Formula	Symmetry	System	experiment	Method	Remark	Result
YScGa₄N₆	Cm	-0.8% biaxial strain parallel to (100)	-	DFT (r2SCAN)	-	maximum first-shell bond length around scandium 2.142 Å; ε_zz (z normal to the (100) plane) 0.801 %
scandium aluminate	C2/m	-2.25% [100] uniaxial strain	unstrained ScAlO3 (Pnma): volume 9.30 Å³/atom (283 K, diffraction)	DFT-PBEsol	-	atomic volume 11.1 Å3/atom
Hf₂VCN₂	Immm	-	-	DFT (LDA)	doubtful: it includes the strain energy of another functional's geometry	formation energy from the elements -1.67 eV atom⁻¹
K₂BiSbTe₄	C2/m	in the Tl₂BiSbTe₄ lattice	-	PET-MAD-S 1.6 (machine-learned potential)	-	K_0 32 GPa
lithium niobate-type TiFeO₃	-	-	-	TPSS	-	net magnetic moment μ 0.80 μ_B/atom
ThNiPb	P-62m	-	-	PET-OMat-S (machine-learned potential)	-	atomic volume 22.8 Å3/atom
RuCoPd₂Si₈	P4mm	-	-	DFT-PBE	-	electronic DOS in a window of about ±0.4 eV centered on the Fermi energy 0.310 states/eV per atom
hcp hafnium	P6₃/mmc	-	density 13.31 g/cm³ (α, hexagonal, 293 K), a = 3.206, c = 5.087 Å (hexagonal)	DFT-PBEsol	-	density 13.76 g/cm3; lattice parameter a 3.157 Å; unit cell dimension c 4.991 Å
Li₂SrGa₂	I4/mmm	-	-	DFT-PBE	without LO-TO splitting	highest phonon wavenumber at q = 0 (without LO–TO splitting) 337 cm⁻¹
titanium tribromide	-	nanosheet, uniaxially strained by -1.5% along a shortest lattice vector	-	DFT-PBEsol	-	in-plane strain perpendicular to the loading direction 0.356 %
Zn₂SSe	P-4m2	-	-	AM05	-	atomic volume 20.9 Å3/atom
VNbO₄	Pc	-	-	DFT-PBEsol	-	atomic volume 10.8 Å3/atom
HfMoO₅	I4mm	-	-	DFT-PBE	-	density 4.314 g/cm3; mean nearest-neighbor separation 1.865 Å; lattice parameter a 5.309 Å; unit cell dimension c 9.682 Å; mean Hf-site bond distance (CN = 5) 2.029 Å
ScSbSe2Te2	P-6m2	-	-	LDA+SOC	-	electronic DOS in a window of about ±0.2 eV centered on the Fermi energy 0.621 states/eV per atom
silicon dicarbide	P-3m1	-0.5% biaxial strain parallel to (0001)	-	DFT-PBEsol	-	ε_zz (z normal to the (0001) plane) 0.146 %
simple cubic arsenic	-	-	As (R-3m): volume 21.30 Å³/atom (4 K, diffraction)	PBE+D3(BJ)	-	atomic volume 19.5 Å3/atom
FeAlF₅	Immm	-	volume 11.71 Å³/atom (diffraction)	DFT-PBEsol	-	atomic volume 11.9 Å3/atom
NaLaHfSnO6	I-4	-	-	DFT-PBEsol	-	atomic volume 13.0 Å3/atom
Mo₃ReS₅Se₃	Cm	-2.4% biaxial strain parallel to (100)	-	PBE+D3(BJ)	-	atomic volume 17.3 Å3/atom
Nb₅S₈	-	nanosheet, biaxial in-plane strain ε = +1.6%	-	RPBE	-	vacuum work function 5.86 eV
GeBi₂Te₄	-	nanosheet	-	hybrid DFT (HSE06)	doubtful	calculated direct gap E_g,dir 1.537 eV
lithium tantalate	Cmcm	-	LiTaO3 (R3c): smallest direct gap 4.9 eV (298 K)	GW (G0W0 from PBE)	-	calculated direct gap E_g,dir 5.742 eV
Pd₄GeSi₃	Pm	-	-	PET-OMat-S (machine-learned potential)	-	K_0 137 GPa
silicon-III	-	-	volume 18.26 Å³/atom (diffraction)	DFT (r2SCAN)	-	atomic volume 18.3 Å3/atom
HfZrSe₄	-	nanosheet, uniaxially strained by -3% along a shortest lattice vector	-	DFT (LDA)	-	electron affinity χ 5.43 eV
Sr2ScNbO6	I4/m	-	-	DFT-PBEsol	-	harmonic average of the effective mass of holes over crystal directions 2.202 m0
WMoO₆	Amm2	-	-	rev-vdW-DF2	-	lattice parameter a 3.764 Å; lattice parameter b 3.778 Å; unit cell dimension c 14.32 Å; density 6.128 g/cm3; mean nearest-neighbor separation 1.812 Å; d_min(W–first shell) 1.712 Å
RuCoSi₄	R-3m	-	-	DFT-PBEsol	doubtful: it includes the strain energy of another functional's geometry	formation energy from the elements -0.43 eV atom⁻¹
alpha-Si3N4	P31c	-	optical gap 5.6 eV (powder, diffuse reflectance edge)	GFN1-xTB (tight binding)	-	calculated direct gap E_g,dir 4.816 eV
In₂SeS	P-6m2	-0.5% [11-20] uniaxial strain	-	PBE+D3(BJ)	doubtful: the differences between the cells may be largely numerical noise or rounding	harmonic average of the effective mass of holes over crystal directions 0.186 m0
LaPt	Cmcm	-	-	SCAN	-	electronic DOS in a window of about ±0.2 eV centered on the Fermi energy 0.721 states/eV per atom; ⟨v_F⟩ 5.639 10⁵ m/s
Ti₄CoAlN₂	P-6m2	at a pressure of 4.5 GPa	-	PET-OMAD-S (machine-learned potential)	-	atomic volume 11.7 Å3/atom